First-principles data

compound, symmetry, system, method, calculated band gap Eg [eV], experiment
Hf2TiGeO8, Cmm2, -, HSE03, 3.5, -
ordered Cd0.5Hg0.5O, R-3m, -, LDA, 0.5, -
copper mercury gallium sulfide (CuHg2GaS4), I-4, -, r2SCAN+D3(BJ)-ATM, 0.2, -
scandium indium gallium nitride (ScInGa2N4), R-3m, -, LDA, 1.2, -
ZnAlPSe, R3m, (0001) plane strained biaxially by +2.4%, HSE06, 2.8, -
indium gallium aluminum antimonide (InGaAl2Sb4), P-4m2, -, WC, 0.4, -
hafnium nickel silicide (HfNi2Si2), I4/mmm, lattice fixed to that of TiNi2Si2, HISS, 0.0, -
intermetallic Mo3CuAl2, P2/m, -, HSE06, 0.0, -
KAgSbCl6, C2, lattice fixed to that of KAgBiCl6, HSE06, 0.0, -
La2VAsO8, I-4m2, -, HSE03, 4.8, -
barium lanthanum tantalum oxide (Ba2LaTaO6), I4/m, -, LDA, 3.5, -
RbAcSe2, P63/mmc, on the lattice of RbAcTe2, PBEsol, 2.2, -
Ga2AlN3, Imm2, "+2% biaxial strain in the (001) plane, other dimensions held", vdW-DF-cx, 2.3, "Ga2AlN3 (alloy, P63mc): band gap 4.09 eV (film, photoluminescence peak)"
intermetallic Sr2AuAl, R3m, -, HSE06, 0.0, -
Ca2TeBr2, C2/m, -, r2SCAN+rVV10, 2.9, -
CdAl4Sb4S, R3m, -, HSE06, 1.4, -